* In6Se3TeS2 in Cm: PBE+D3 (remark: doubtful: it includes the strain energy of another functional's geometry) mixing energy relative to In2SeS and In2SeTe in the R3m structure -3.446 meV/atom
* orthorhombic ordered In0.6Al0.4As in Imm2: DFT (LDA) (remark: doubtful: it includes the strain energy of another functional's geometry) E_f -0.28 eV/atom
* rhombohedral ordered Ga1.5Al0.5S3 in R3, Pb_{Ga} center (site 2 of 3), site fraction 1/9: DFT-r2SCAN (remark: doubtful) total spin magnetic moment of the cell 0.250 μ_B, maximum site-projected spin moment 0.037 μ_B
* 6H-zinc monosulfide, (10-10) slab, 11.1-Å-thick slab: DFT-PBE ionization energy 5.15 eV [expt.: ZnS (phase not stated): ionisation energy = 7.5 eV (photothreshold)]
* monoclinic LiAg3Se2 (lithium silver selenide) in C2/m: DFT-PBEsol atomic volume 19.9 Å³/atom
* HfZrP2Cl2 in Pm, sheet, 2 layers: HSE06@PBE (remark: doubtful) E_vac − E_CBM 5.03 eV
* fcc copper, (111) slab, 6.2-Å-thick slab: PET-MAD-S 1.6 (machine-learned potential) surface energy σ 1.60 J m-2 [expt.: Cu (Fm-3m): mean surface energy = 1.65 J/m² (solid-vapor)]
* orthorhombic PtPdGe2 (platinum palladium germanide) in Pmn2_1: DFT-PBEsol atomic volume 16.0 Å³/atom
* monoclinic Mg3Zn2CdS3Se3 in Cm: DFT-PBE E_f -0.99 eV/atom
* monoclinic Zn3SiGe2N6 in C2/m: DFT (LDA) E_f -0.32 eV/atom
* CdCl2 in R-3m, sheet, 1 layer: HSE06@PBE theoretical energy gap 5.28 eV [expt.: bulk CdCl2 (R-3m): band gap = 6.4 eV (single crystal, near-normal-incidence reflectance)]
* InGa2Al2Sb5 in Cm, neutral Sb vacancy (next to 1 Al and 3 In), 30-atom cell, from the pure elements: PBEsol+D3(BJ) (remark: doubtful: it includes the strain energy of another functional's geometry) defect formation enthalpy ΔH_f 2.38 eV
* NbSSe, two-dimensional crystal: DFT-PBE (remark: doubtful) density of states N(E) averaged over approximately E_F ± 0.4 eV 0.687 states/eV per atom
* orthorhombic intermetallic W5Mo in Cmmm, (010) slab, 8.9-Å-thick slab: DFT-PBEsol density of states N(E) averaged over approximately E_F ± 0.2 eV 0.710 states/eV per atom
* SnGeSeTe in Amm2: DFT-PBEsol atomic volume 26.4 Å³/atom
* hexagonal ordered NiP0.5As0.5 in P-6m2, (11-20) slab, 3.5-Å-thick slab: DFT-PBEsol surface energy σ 0.82 J m-2
* c-elemental silicon, (111) slab, 12.6 Å film with H-terminated surfaces: revTPSS theoretical energy gap 0.99 eV [expt.: bulk Si (diamond cubic, Fd-3m): band gap = 1.1 eV]
* HfTi2VO8 in P2/m, neutral O vacancy (next to 2 Ti and 1 V), 24-atom cell, from the pure elements: WC (remark: doubtful: it includes the strain energy of another functional's geometry) defect formation enthalpy ΔH_f 4.77 eV
* LiErO2 in I41/amd, (001) surface, 7.8 Å film: SevenNet-l3i5+D3(BJ) (machine-learned potential) surface energy σ 1.06 J m-2
* monoclinic intermetallic GaAl5 in C2/m, (100) slab, 6.0-Å-thick slab: MACE-MPA-0 (machine-learned potential) surface energy σ 1.00 J m-2
* trigonal CaMn2P2 (calcium manganese phosphide) in P-3m1, (11-20) slab, 3.7-Å-thick slab: DFT-PBEsol magnetization M 1.26 μB/atom
* NbWS4 in P-6m2, neutral W vacancy, 24-atom cell: GFN1-xTB (tight binding) density of states N(E) averaged over approximately E_F ± 0.4 eV 0.735 states/eV per atom
* monoclinic In3Al2GaP3As3 in Cm: PET-OMAD-S (machine-learned potential) (remark: without LO-TO splitting) highest Γ-point phonon frequency 409 cm^-1
* orthorhombic ordered Hf0.5Ti0.5NiSn in Pmn2_1: DFT-PBE S-wave velocity of the polycrystalline material 2.870 km/s, θ_D^el 359.9 K
* trigonal ordered Hf0.25Zr0.75S0.25Se1.75 in P3m1, neutral Hf_{Zr} center (site 1 of 3), 36-atom supercell, referenced to the pure elements: MACE-MPA-0+D3(BJ) (machine-learned potential) defect formation enthalpy ΔH_f -0.13 eV
* tetragonal ordered Sr0.5Ca0.5TiO3 in I-42m: DFT-PBEsol mass per unit volume 4.646 g cm⁻³, mean distance to the closest neighbouring atom 2.057 angstrom, a-axis length 5.407 angstrom, c 7.809 angstrom, average distance from Sr to its 12 nearest neighbors 2.735 angstrom, average distance from Ca to its 12 nearest neighbors 2.728 angstrom
* TiNbMo2 in Imm2, (010) surface, 4.4 Å film: MACE-MPA-0 (machine-learned potential) surface energy σ 2.18 J m-2
* orthorhombic NbW3Se8 (niobium tungsten selenide) in Pmm2: r²SCAN+D3(BJ) mass per unit volume 8.477 g cm⁻³, mean distance to the closest neighbouring atom 2.537 angstrom, a-axis length 3.340 angstrom, unit-cell edge length b 12.94 angstrom, c 5.784 angstrom, average distance from W to its 6 nearest neighbors 2.537 angstrom
* orthorhombic FeNiB2 (iron nickel boride) in Pmc2_1: MACE-MPA-0 (machine-learned potential) atomic volume 7.9 Å³/atom
* skutterudite iron triantimonide, Ag_{Fe} center, site fraction 1/8: DFT-PBEsol energy of substitution 0.20 eV
* tetragonal Pb3SnSeTe3 in P4/mmm, P_{Se} center, site fraction 1/4: DFT-r2SCAN energy of substitution 1.75 eV
* monoclinic ordered Ga1.5Al0.5NP in Cm, neutral H_{i} center, 32-atom supercell, referenced to the pure elements: r²SCAN+D3(BJ)-ATM (remark: doubtful: it includes the strain energy of another functional's geometry) defect formation enthalpy ΔH_f 0.98 eV